formula & space group & case & functional & remark & heat of formation [eV per atom] & measured \\
\hline
21R-ZnS & R3m, rhombohedral & starting from R3m structure 1 & DFT (r2SCAN) & - & -0.98 & ZnS (F-43m): formation enthalpy = -206 kJ/mol (298 K, thermochemical tables) \\
Zn$_{6}$SSe$_{3}$Te$_{2}$ & P3m1, trigonal & - & PET-OMat-S (machine-learned potential) & - & -0.61 & - \\
ordered PtGe$_{0.5}$Si$_{0.5}$ & P2$_{1}$, monoclinic & - & DFT (LDA) & doubtful: it includes the strain energy of another functional's geometry & -0.41 & - \\
Hf$_{4}$CN$_{3}$ & Cmmm, orthorhombic & - & DFT (PBEsol) & - & -1.79 & - \\
GePb$_{2}$O$_{6}$ & C222, orthorhombic & - & DFT (r2SCAN) & doubtful: it includes the strain energy of another functional's geometry & -0.89 & - \\
In$_{2}$Ga$_{2}$SbAs$_{2}$P & Pmm2, orthorhombic & - & DFT (PBE) & - & -0.22 & - \\
Pb$_{4}$Sn$_{2}$S$_{4}$TeSe & Amm2, orthorhombic & - & DFT (PBEsol) & doubtful: it includes the strain energy of another functional's geometry & -0.43 & - \\
GaSc$_{6}$InN$_{8}$ & C2/m, monoclinic & - & SevenNet-0 (machine-learned potential) & - & -1.46 & - \\
ordered Mg$_{0.4}$Hg$_{0.6}$O & Imm2, orthorhombic & - & TPSS & doubtful: it includes the strain energy of another functional's geometry & -1.17 & - \\
LuCu2Tl & Fm-3m & - & PBE+D3(BJ) & - & -0.16 & - \\
CsFeS$_{2}$O$_{8}$ & P$\bar{3}$m1, trigonal & - & PBE+U & - & -1.99 & - \\
BaPbRu$_{2}$O$_{6}$ & Imm2, orthorhombic & - & revPBE & doubtful: it includes the strain energy of another functional's geometry & -1.19 & - \\
WReS2Se2 & P3m1 & - & PET-MAD-S 1.6 (machine-learned potential) & doubtful: it includes the strain energy of another functional's geometry & -0.48 & - \\
Sc2InGaO6 & R3 & - & DFT (PBEsol) & doubtful: it includes the strain energy of another functional's geometry & -2.66 & - \\
Mg$_{3}$Zn$_{4}$O$_{7}$ & Cm, monoclinic & Cm configuration, 52% heteroatomic pairs & MACE-MPA-0 (machine-learned potential) & - & -2.08 & - \\
Er$_{2}$Cr$_{15}$Ga$_{2}$C$_{3}$ & R$\bar{3}$m, rhombohedral & - & DFT (PBE) & - & -0.07 & - \\
Mo3C2 & Pnma & - & MACE-MPA-0 (machine-learned potential) & - & -0.04 & Mo3C2 (phase not stated): formation enthalpy = -64 kJ/mol, or -0.133 eV/atom \\
IrNi$_{5}$Cu$_{2}$Al$_{8}$ & Cmmm, orthorhombic & - & DFT (PBEsol) & - & -0.60 & - \\
Pb$_{2}$Ti$_{2}$P$_{3}$Cl$_{3}$ & P$\bar{6}$m2, hexagonal & - & r2SCAN+SOC & - & -0.70 & - \\
Sr$_{6}$CN$_{2}$S & P4/mmm, tetragonal & - & PET-MAD-S 1.6 (machine-learned potential) & - & -0.52 & - \\
KAlHf$_{2}$O$_{6}$ & P4/mmm, tetragonal & - & DFT (r2SCAN) & - & -2.71 & - \\
SiSn & I-4m2 & - & PET-OMat-S (machine-learned potential) & - & 0.39 & - \\
B2 RuAl & - & - & MACE-MPA-0 (machine-learned potential) & - & -0.67 & formation enthalpy = -120 kJ/mol \\
ordered Hf$_{0.5}$Zr$_{0.5}$Se$_{2}$ & P$\bar{4}$m2, tetragonal & - & DFT (PBE) & - & -1.06 & - \\
HfMoS$_{5}$ & I4mm, tetragonal & - & r2SCAN+rVV10 & doubtful: it includes the strain energy of another functional's geometry & -0.55 & - \\
Ag$_{3}$Cu$_{3}$Ga$_{2}$ & P$\bar{6}$m2, hexagonal & - & DFT (PBEsol) & - & -0.02 & - \\
Sc$_{2}$Ba$_{2}$CuO$_{6}$ & I4/mmm, tetragonal & - & vdW-DF-C09 & - & -2.73 & - \\
WTiCGe & R3m, rhombohedral & - & PBE+rVV10L & doubtful: it includes the strain energy of another functional's geometry & -0.38 & - \\
ZrTa$_{3}$C$_{4}$ & Pmm2, orthorhombic & - & DFT (PBE) & - & -0.20 & - \\
PbHfO$_{3}$ & I4/mcm, tetragonal & - & LAK & doubtful: it includes the strain energy of another functional's geometry & -2.94 & - \\
TmNi4Al8 & I4/mmm & - & DFT (PBE) & - & -0.59 & - \\
ordered Hf$_{0.5}$Zr$_{0.5}$O$_{2}$ & I4$_{1}$/a, tetragonal & - & LAK & doubtful: it includes the strain energy of another functional's geometry & -3.85 & - \\